DFT results

Crystal	Space group	Functional	Remark	Formation energy from the elements [eV/atom]	measured
CaAuCd3	I4mm	PET-OMat-S (machine-learned potential)	-	-0.36	-
K$_2$Na$_2$STe	P4mm, tetragonal	PET-OMat-S (machine-learned potential)	-	-1.03	-
MgRuO$_4$	P2/c, monoclinic	MACE-MPA-0 (machine-learned potential)	-	-1.57	-
PtPdCu$_6$	P4/mmm, tetragonal	r2SCAN+rVV10	-	-0.13	-
Cd2Hg2Se3Te	R3m	revTPSS	doubtful: it includes the strain energy of another functional's geometry	-0.30	-
BaRh2In	R-3m	rev-vdW-DF2	-	-0.30	-
Ca$_3$S$_2$BrCl	Cm, monoclinic	PET-OMat-S (machine-learned potential)	-	-2.21	-
RbCu$_3$O$_2$	P$\bar{3}$m1, trigonal	r²SCAN	-	-0.80	-
YLiSTe	R$\bar{3}$m, rhombohedral	PET-OMat-S (machine-learned potential)	-	-1.57	-
PbBeSnTe$_3$	Imm2, orthorhombic	GGA-PBEsol	-	-0.11	-
Na$_2$InBiCl$_6$	R3, rhombohedral	DFT-LDA	doubtful: it includes the strain energy of another functional's geometry	-1.41	-
Ba$_4$PI$_2$Br$_3$	Cm, monoclinic	r2SCAN+D3(BJ)-ATM+SOC	doubtful: it includes the strain energy of another functional's geometry	-2.24	-
gahnite (ZnAl$_2$O$_4$)	-	vdW-DF	-	-2.79	formation enthalpy = -2071 kJ/mol, or -3.0668 eV/atom (298 K)
Ga$_2$S$_3$	Cm, monoclinic	optB88-vdW	doubtful: it includes the strain energy of another functional's geometry	-0.79	Ga2S3 (Cc): formation enthalpy = -516 kJ/mol (298 K, thermochemical tables)
W$_3$Si$_4$	I4/mmm, tetragonal	r²SCAN	-	-0.27	-
TaW$_2$N$_3$	P4/mmm, tetragonal	optB86b-vdW	-	-0.69	-